Simulation summary

tetragonal Sc2TiInO in P4/mmm, tetragonal
functional: SevenNet-0 (machine-learned potential)
remark: doubtful: it relaxed to a cell whose proportions differ from the given one's by over 8%; without LO-TO splitting
ω_max(Γ): 389 cm⁻¹

trigonal Ge3C in P3m1, trigonal, (10-10) biaxial strain, ε = -0.8%
functional: PBEsol
volume: 16.8 Å³ per atom

stannite Cu2CdSnS4 in I-42m
functional: HSE12
computed band-gap energy: 1.61 eV
expt.: band gap = 1.4 eV (tetragonal)

Y2NBi in P4/nmm
functional: r2SCAN
lowest optical phonon frequency at Γ (imaginary shown as negative): 51.18 cm⁻¹

cubic AgAuSn in F-43m, cubic
functional: HSE06
bulk modulus B_0: 78 GPa

tetragonal Ni2CuSn in I4/mmm, tetragonal, (001) biaxial strain, ε = -1%
functional: PBEsol
volume: 12.7 Å³ per atom
expt.: unstrained Ni2CuSn (Fm-3m): volume = 13.05 Å³/atom (diffraction)

cubic RuAuZn2 in Fm-3m, cubic
functional: rMS-RPBEl
volume: 14.2 Å³ per atom

hexagonal Ti6AuTe2 in P-62m, hexagonal
functional: PBEsol
lowest optical phonon frequency at Γ (imaginary shown as negative): 75.27 cm⁻¹
e-ph resistivity at room temperature (I ∥ ab): 241.7 μΩ·cm
e-ph resistivity at room temperature (I ∥ c): 25.01 μΩ·cm
electron-phonon coupling constant λ: 0.278
electronic MFP λ_e (T = 300 K): 3.934 nm

tetragonal CsRbBr2F2 in I4mm, tetragonal, external pressure of 2 GPa
functional: B3LYP+SOC
volume: 28.3 Å³ per atom

B1 ScN, under uniaxial strain of +1.5% in the [111] direction
functional: r2SCAN
lowest optical phonon frequency at Γ (imaginary shown as negative): 289.3 cm⁻¹

YSeCl in Pmmn
functional: MACE-MPA-0+D3(BJ) (machine-learned potential)
volume: 28.5 Å³ per atom

orthorhombic N in Cmcm, orthorhombic, under uniaxial strain of +3% in the [010] direction
functional: TM
computed band-gap energy: 7.57 eV
expt.: N2 (Pa-3): optical gap = 8.5 eV (film, 6 K, VUV absorption)

B2NP in R3m, +4.5% biaxial strain in the (10-10) plane
functional: PBE0
computed minimum vertical band gap: 2.200 eV

hexagonal Ti4AuInN2 in P-6m2, hexagonal
functional: r2SCAN
enthalpy of formation: -1.23 eV atom⁻¹

tetragonal ZrTiCu in I4mm, tetragonal
functional: LDA
enthalpy of formation: -0.11 eV atom⁻¹

monoclinic Sc2InGaS6 in Pm, monoclinic
functional: HSE06+D3
computed band-gap energy: 2.84 eV

cubic Co2Si in Fm-3m, cubic, (001) biaxial strain, ε = -2%
functional: PBEsol+DMFT
largest persistent d-electron local moment in the paramagnet: 0.262 Bohr magnetons
max. instantaneous d moment: 1.381 Bohr magnetons
quasi-particle mass in units of the bare band mass: 1.538

W2RuCu in Cmmm
functional: LDA (VWN)
electronic DOS in a window of about ±0.2 eV centered on the Fermi energy: 0.598 states/eV per atom

orthorhombic GaAlN2 in Pmmn, orthorhombic, (100) biaxial strain, ε = -1%
functional: PBEsol on HSE06 bands with spin–orbit coupling
isotropic average of the electron mobility at room temperature: 557.4 cm²/Vs
electron mobility μ_n (avg. in strained plane, T = 300 K): 558.5 cm²/Vs
electron mobility μ_⊥ (perpendicular to the strained plane, T = 300 K): 555.1 cm²/Vs
expt.: Al0.5Ga0.5N (alloy, P63mc): electron mobility = 74 cm²/(V s) (film, 4.4e+18 carriers per cm³, n-type, Si-In co-doped)

hexagonal V2W3N5 in P-6m2, hexagonal
functional: SCAN
electronic DOS in a window of about ±0.2 eV centered on the Fermi energy: 0.416 states/eV per atom

tetragonal MgScNS in P4/mmm, tetragonal
functional: r2SCAN
volume: 14.3 Å³ per atom

cubic SrCaSc4O8 in F-43m, cubic
functional: LDA
remark: doubtful: it includes the strain energy of another functional's geometry
CaSc2O4–SrSc2O4 mixing energy (Fd-3m endmembers as reference): 3.592 meV atom⁻¹

tetragonal Ti4RuCu in P4/mmm, tetragonal
functional: PET-OMat-S (machine-learned potential)
bulk modulus B_0: 134 GPa

Cu2O in Pn-3m, +3% shear strain between [110] and [001]
functional: SOGGA
computed minimum vertical band gap: 0.515 eV
expt.: unstrained Cu2O (cuprite, simple cubic, Pn-3m): band gap = 2.12 eV (300 K, time-resolved two-photon photoemission)

Sr2AuAs in R3m
functional: LDA
energy relative to the Fm-3m phase: 159.1 meV atom⁻¹
shear modulus (VRH average): 16.39 GPa
Hill-averaged Young's modulus: 43.40 GPa
Poisson's ratio (Voigt–Reuss–Hill average): 0.324
longitudinal sound speed in the polycrystalline material: 3.182 km/s
aggregate shear-wave velocity V_S: 1.623 km/s

hexagonal CsAcTe2 in P63/mmc, hexagonal
functional: r2SCAN+D4+SOC
electron effective mass m*: 0.51 mₑ

tetragonal Pb3SnSeTe3 in P4/mmm, tetragonal
functional: optB88-vdW
lowest optical phonon frequency at Γ (imaginary shown as negative): -54.14 cm⁻¹

MoO2I2 in C2/c, at 6 GPa
functional: HSE06
computed band-gap energy: 0.00 eV

cubic Pt6In2N in Fm-3m, cubic
functional: PBEsol
remark: without LO-TO splitting
ω_max(Γ): 396 cm⁻¹

Sr2Ge3Al in P-6m2
functional: HSE06
enthalpy of formation: -0.44 eV atom⁻¹

MgLuAlO4 in Imma, +1% uniaxial strain along [010]
functional: HSE06
computed band-gap energy: 4.96 eV

trigonal TiZrV2N4 in P3m1, trigonal
functional: HSE06
enthalpy of formation: -1.30 eV atom⁻¹